Computed values

Calculations on Y2In3N5 (P63/mmc) with DFT-r2SCAN yield an E_form of -0.70 eV/atom.
With DFT-r2SCAN, we obtain for Sb2B3N3Te3 (P321) an E_form of -0.81 eV/atom.
With DFT-r2SCAN, we obtain for TaFe2Rh (P4/nmm) an E_form of -0.24 eV/atom.
With DFT-r2SCAN, we obtain for BePN2 (Aea2) an E_form of -0.83 eV/atom.
With DFT-r2SCAN, we obtain for GdSc3O6 (Ibca) an E_form of -3.78 eV/atom.
Calculations on Re3HSe4 (C2/m) with r²SCAN+rVV10 yield an E_form of -0.39 eV/atom.
With DFT-r2SCAN, we obtain for Ba3Ta4O12 (P4/mmm) an E_form of -3.21 eV/atom.
Calculations on TiNi3 (R-3m) with DFT-r2SCAN yield an E_form of -0.46 eV/atom. In the lab, TiNi3 (P63/mmc) shows a formation enthalpy of -175 kJ/mol, or -0.454 eV/atom (solution calorimetry in liquid Al).
Calculations on Mo2Te3 (P-1) with r²SCAN+rVV10 yield an E_form of -0.26 eV/atom.
Calculations on Rh2WO6 (Pbcn) with r²SCANh yield an E_form of -1.41 eV/atom.
With DFT-r2SCAN, we obtain for Y2Zn2O5 (R-3m) an E_form of -2.58 eV/atom.
With r²SCAN+rVV10, we obtain for Zn4PF5 (P2) an E_form of -2.00 eV/atom.
With DFT-r2SCAN, we obtain for Sr2Ga3Si4 (I4/mmm) an E_form of -0.15 eV/atom.
Calculations on Sc2SnSe5 (C2/m) with r²SCAN+rVV10 yield an E_form of -1.34 eV/atom.
With DFT-r2SCAN, we obtain for IrSbP (Pbca) an E_form of -0.63 eV/atom.
Calculations on TiMnSi (Pnma) with DFT-r2SCAN yield an E_form of -0.65 eV/atom.
Calculations on Na6WO6 (R-3) with DFT-r2SCAN yield an E_form of -1.98 eV/atom.
With DFT-r2SCAN, we obtain for Pt3AlO2 (P3m1) an E_form of -1.43 eV/atom.
With r²SCAN+rVV10, we obtain for Cs4CuGaPo4 (I222) an E_form of -0.80 eV/atom.
Calculations on Co6InN3 (P-4m2) with DFT-r2SCAN yield an E_form of 0.34 eV/atom.
With LAK, we obtain for Ba2Mg3ZnP4 (P-3m1) an E_form of -1.02 eV/atom.
With DFT-r2SCAN, we obtain for Sc6MnNi (P21/m) an E_form of -0.11 eV/atom.
With DFT-r2SCAN, we obtain for CaBi2SiO6 (P-1) an E_form of -2.27 eV/atom.
With DFT-r2SCAN, we obtain for TiMn2C (P4/nmm) an E_form of -0.47 eV/atom.
Calculations on Y2RuO5 (Pnma) with DFT-r2SCAN yield an E_form of -2.79 eV/atom.
With DFT-r2SCAN, we obtain for Ca2La3Ge5 (Cmcm) an E_form of -0.85 eV/atom.
With r²SCAN+rVV10, we obtain for GeSi2Se6 (C2/c) an E_form of -0.43 eV/atom.
With r²SCAN+U+rVV10, we obtain for Ca3Cu8O11 (P2/m) an E_form of -1.45 eV/atom.
With r²SCAN+U, we obtain for Mn2GeWO6 (P1) an E_form of -1.96 eV/atom.
With r²SCAN+U, we obtain for NiV2O5 (Cc) an E_form of -2.14 eV/atom.
Calculations on Ca2Gd2O5 (C2/m) with DFT-r2SCAN yield an E_form of -3.46 eV/atom.
With r²SCAN+rVV10, we obtain for Pd2Hg3 (I4/mmm) an E_form of -0.17 eV/atom.